Simulation summary

| Formula | Space group | measured | Functional | Remark | Computed band gap [eV] |
|---|---|---|---|---|---|
| hexagonal Rb2Ni3Se4 | P6_3/mmc, #194 | - | DFT (PBE) | - | 0.50 |
| monoclinic BaSeO3 | P2_1/m, #11 | - | HSE06 hybrid DFT | - | 5.28 |
| orthorhombic CdMn3S4 | Pmn2_1, #31 | - | r²SCAN+rVV10 | - | 2.22 |
| Bi2MgPtO6 | P21/c | - | HSE06 hybrid DFT | - | 2.73 |
| NaNbF6 | Fm-3m | - | DFT (PBE) | - | 5.52 |
| orthorhombic Na3Mn8As3Te5 | Pmm2, #25 | - | r²SCAN+rVV10 | - | 0.65 |
| rhombohedral Y2Bi2Te5Se | R-3m, #166 | - | HSE06 hybrid DFT | - | 0.75 |
| Sr3Tb2Si3O12 | Pnma | - | r2SCAN meta-GGA | 4f levels left out | 5.29 |
| trigonal Li2SiTeO6 | P-31c, #163 | - | DD-r²SCANH with spin-orbit coupling | - | 7.16 |
| monoclinic CrVCl4 | P2/m, #10 | - | r²SCAN+U | - | 1.04 |
| 3R-MoSeS | - | MoSeS (P3m1): optical gap = 1.68 eV (film, 1 layer, photoluminescence) | r²SCAN+rVV10 | - | 0.93 |
| orthorhombic BeSiO3 | Pbcm, #57 | - | HSE06 hybrid DFT | - | 7.54 |
| AcPdGe3 | I4mm | - | r2SCAN meta-GGA | - | 0.00 |
| hexagonal NaCaAs | P-62m, #189 | - | HSE06 hybrid DFT | - | 1.66 |
| orthorhombic LiHS | Ama2, #40 | - | HSE06 hybrid DFT | - | 4.66 |
| tetragonal Ba2TiReO6 | P4/mmm, #123 | - | r²SCANh | - | 2.13 |